Simulation summary

Q: What does r2SCAN meta-GGA give for Sb substituting for Nb in NbH (I4/mmm) (1 in 16)?
A: The lattice constant a is 3.150 angstrom, the cell parameter along the c axis is 4.095 angstrom, the ⟨d⟩ from the doped site to its 2 NNs is 2.248 angstrom and the ΔV/V (per-atom volumes) is 0.994 %.

Q: What does GGA-PBE give for Te_Se (next to 4 Hg) in Hg1 S2 Se1 Zn2 (P3m1) (1 of 6 replaced)?
A: The lattice constant a is 4.004 angstrom, the cell parameter along the c axis is 20.36 angstrom, the ⟨d⟩ from the doped site to its 4 NNs is 2.853 angstrom and the ΔV/V (per-atom volumes) is 0.691 %.

Q: What does PBE+D3(BJ) give for TaSSe (P63mc)?
A: The lattice constant a is 3.362 angstrom, the cell parameter along the c axis is 12.05 angstrom, the crystallographic density D_x is 8.223 g cm⁻³, the average nearest-neighbour interatomic distance is 2.509 angstrom and the avg. interlayer spacing is 6.025 angstrom.

Q: What does GGA-PBE give for Al4 Ta1 Ti1 (Amm2)?
A: The lattice constant a is 4.001 angstrom, the b-axis length is 3.928 angstrom, the cell parameter along the c axis is 12.24 angstrom, the crystallographic density D_x is 5.813 g cm⁻³, the average nearest-neighbour interatomic distance is 2.727 angstrom and the minimum distance between any two atoms is 2.715 angstrom.

Q: What does r2SCAN meta-GGA give for O substituting for N (site 1 of 3) in Ti6CN5 (P-1) (1 in 10)?
A: The lattice constant a is 3.008 angstrom, the b-axis length is 5.207 angstrom, the cell parameter along the c axis is 7.956 angstrom, the ⟨d⟩ from the doped site to its 6 NNs is 2.195 angstrom and the ΔV/V (per-atom volumes) is 0.285 %.

Task: estimate the rVV10 result for Bi2 Ge1 Te4 (R3m).
Answer: lattice constant a 4.421 angstrom, cell parameter along the c axis 42.39 angstrom, crystallographic density D_x 6.950 g cm⁻³, average nearest-neighbour interatomic distance 3.075 angstrom and avg. interlayer spacing 14.13 angstrom
In experiments on Bi2 Ge1 Te4 (hexagonal, R-3m), the density is 7.54 g/cm³.

Q: What does GGA-PBEsol give for Hg1 S1 Se1 Zn1 (R3m)?
A: The lattice constant a is 4.047 angstrom and the cell parameter along the c axis is 80.41 angstrom.

Q: What does PBE+D3(BJ) give for Bi_Se in Ga1 In1 Se1 Te1 (R3m) (+1% biaxial strain in the (0001) plane (indexed on the ordered cell), 1 in 7)?
A: The lattice constant a is 4.089 angstrom, the cell parameter along the c axis is 24.74 angstrom, the ⟨d⟩ from the doped site to its 3 NNs is 2.769 angstrom and the ΔV/V (per-atom volumes) is 0.184 %.

Task: estimate the GGA-PBEsol result for Fe1 Ni1 (Fmmm).
Answer: lattice constant a 4.918 angstrom, b-axis length 7.036 angstrom and cell parameter along the c axis 9.993 angstrom

Task: estimate the GGA-PBE result for Al2 Ga2 N1 P3 (Pm).
Answer: lattice constant a 6.430 angstrom, b-axis length 3.744 angstrom, cell parameter along the c axis 6.452 angstrom and angle between the a and c axes of the conventional cell 109.2 degrees

Task: estimate the GGA-PBEsol result for As_S in zinc-blende ZnS (1 of 16 replaced).
Answer: lattice constant a 5.374 angstrom, ⟨d⟩ from the doped site to its 4 NNs 2.372 angstrom and ΔV/V (per-atom volumes) 0.921 %

Q: What does GGA-PBE give for Hg1 Te1 (P3₂21)?
A: The lattice constant a is 4.760 angstrom, the cell parameter along the c axis is 10.43 angstrom, the crystallographic density D_x is 7.988 g cm⁻³, the average nearest-neighbour interatomic distance is 2.731 angstrom and the minimum distance between any two atoms is 2.731 angstrom.
Experiment gives Hg1 Te1 (sphalerite, F-43m) a density of 8.0855 g/cm³ (298 K, X-ray density).

Q: What does r2SCAN meta-GGA give for Fe1 Te2 Zr6 (P6̄2m)?
A: The lattice constant a is 7.811 angstrom, the cell parameter along the c axis is 3.605 angstrom, the crystallographic density D_x is 7.483 g cm⁻³, the average nearest-neighbour interatomic distance is 2.808 angstrom and the avg. distance from Te to its 9 NNs is 3.003 angstrom.
In the lab, it shows a = 7.757, c = 3.625 Å (powder XRD).

Q: What does PBE+D3(BJ) give for 3R-MoS2 (R3m)?
A: The lattice constant a is 3.152 angstrom, the cell parameter along the c axis is 17.96 angstrom, the crystallographic density D_x is 5.160 g cm⁻³, the average nearest-neighbour interatomic distance is 2.399 angstrom and the avg. distance from Mo to its 6 NNs is 2.399 angstrom.
In experiments on it, a = 3.16, c = 18.45 Å (rhombohedral) and the density is 5.0098 g/cm³ (3R, single crystal).

Q: What does DFT-LDA give for Pb_In (next to 3 As and 1 P) in Al2 As3 In2 P1 (Pm) (12.5% Pb-doped)?
A: The lattice constant a is 5.791 angstrom, the b-axis length is 4.080 angstrom, the cell parameter along the c axis is 8.238 angstrom, the ⟨d⟩ from the doped site to its 4 NNs is 2.725 angstrom and the ΔV/V (per-atom volumes) is 1.339 %.

Q: What does GGA-PBEsol give for C_N (next to 3 Mg and 2 Sn) in Mg1 N2 Sn1 (P6̄m2) (1 of 16 replaced)?
A: The lattice constant a is 3.718 angstrom, the cell parameter along the c axis is 4.369 angstrom, the ⟨d⟩ from the doped site to its 5 NNs is 2.211 angstrom and the ΔV/V (per-atom volumes) is 1.222 %.

Task: estimate the r²SCAN+D3(BJ) result for S_Se (site 1 of 4) in Mo1 Nb1 Se8 W2 (Pmm2) (1 of 16 replaced).
Answer: lattice constant a 3.334 angstrom, b-axis length 12.87 angstrom, cell parameter along the c axis 5.773 angstrom, ⟨d⟩ from the doped site to its 3 NNs 2.416 angstrom and ΔV/V (per-atom volumes) -0.734 %

Q: What does GGA-PBE give for half-Heusler VCoSn (F-43m)?
A: The lattice constant a is 5.806 angstrom, the crystallographic density D_x is 7.758 g cm⁻³, the average nearest-neighbour interatomic distance is 2.514 angstrom and the avg. distance from Sn to its 4 NNs is 2.514 angstrom.

Q: What does GGA-PBEsol give for B2 Sc1 V1 (P2₁/m)?
A: The lattice constant a is 4.608 angstrom, the b-axis length is 3.050 angstrom, the cell parameter along the c axis is 6.110 angstrom, the crystallographic density D_x is 4.556 g cm⁻³, the average nearest-neighbour interatomic distance is 2.063 angstrom and the angle between the a and c axes of the conventional cell is 93.93 degrees.

Task: estimate the GGA-PBE result for Nb1 Si6 W2 (C2/m).
Answer: lattice constant a 12.18 angstrom, b-axis length 4.592 angstrom, cell parameter along the c axis 4.607 angstrom, crystallographic density D_x 8.268 g cm⁻³, average nearest-neighbour interatomic distance 2.646 angstrom and angle between the a and c axes of the conventional cell 101.1 degrees

Task: estimate the GGA-PBE result for Ga1 In1 S3 (R32).
Answer: lattice constant a 6.448 angstrom and cell parameter along the c axis 17.31 angstrom

Task: estimate the GGA-PBEsol result for Al4 Cu1 Ru1 (R3̄m).
Answer: lattice constant a 4.079 angstrom and cell parameter along the c axis 20.26 angstrom

Q: What does r2SCAN meta-GGA give for Al3 Ga1 O6 (R3̄)?
A: The lattice constant a is 4.871 angstrom, the cell parameter along the c axis is 13.51 angstrom, the crystallographic density D_x is 4.425 g cm⁻³, the average nearest-neighbour interatomic distance is 1.858 angstrom and the minimum distance between any two atoms is 1.834 angstrom.

Q: What does GGA-PBE give for Cl_Se in Cu3 S1 Se2 (Cmcm) (1 of 12 replaced)?
A: The lattice constant a is 3.847 angstrom, the b-axis length is 6.923 angstrom, the cell parameter along the c axis is 17.24 angstrom, the ⟨d⟩ from the doped site to its 4 NNs is 2.548 angstrom and the ΔV/V (per-atom volumes) is 0.577 %.

Q: What does GGA-PBEsol give for Au1 Bi1 O3 (Ama2)?
A: The lattice constant a is 5.652 angstrom, the b-axis length is 13.28 angstrom and the cell parameter along the c axis is 3.956 angstrom.

Task: estimate the DFT-LDA result for body-centered tetragonal C.
Answer: lattice constant a 4.330 angstrom and cell parameter along the c axis 2.484 angstrom

Task: estimate the GGA-PBE result for C1 Nb1 V1 (P3m1).
Answer: lattice constant a 3.029 angstrom, cell parameter along the c axis 4.757 angstrom, crystallographic density D_x 6.848 g cm⁻³, average nearest-neighbour interatomic distance 2.097 angstrom and minimum distance between any two atoms 2.057 angstrom

Q: What does GGA-PBE give for P2 Sn1 Zn1 (P4̄m2)?
A: The lattice constant a is 4.043 angstrom and the cell parameter along the c axis is 5.679 angstrom.

Task: estimate the GGA-PBE result for Hf1 N6 W5 (P3̄1m).
Answer: lattice constant a 4.990 angstrom and cell parameter along the c axis 5.820 angstrom

Q: What does GGA-PBEsol give for Bi_Sn in Ge1 O4 Sn1 (P4̄2₁m) (1 of 4 replaced)?
A: The lattice constant a is 4.639 angstrom, the cell parameter along the c axis is 6.205 angstrom, the ⟨d⟩ from the doped site to its 6 NNs is 2.160 angstrom and the ΔV/V (per-atom volumes) is 3.414 %.

Task: estimate the PBE+D3(BJ) result for S1 Se1 Si1 (Pban).
Answer: lattice constant a 5.690 angstrom, b-axis length 9.523 angstrom and cell parameter along the c axis 11.36 angstrom

Task: estimate the GGA-PBE result for Ti_Nb in δ′-NbN (P6₃/mmc) (5.56% Ti-doped).
Answer: lattice constant a 2.981 angstrom, cell parameter along the c axis 5.546 angstrom, ⟨d⟩ from the doped site to its 6 NNs 2.201 angstrom and ΔV/V (per-atom volumes) -0.579 %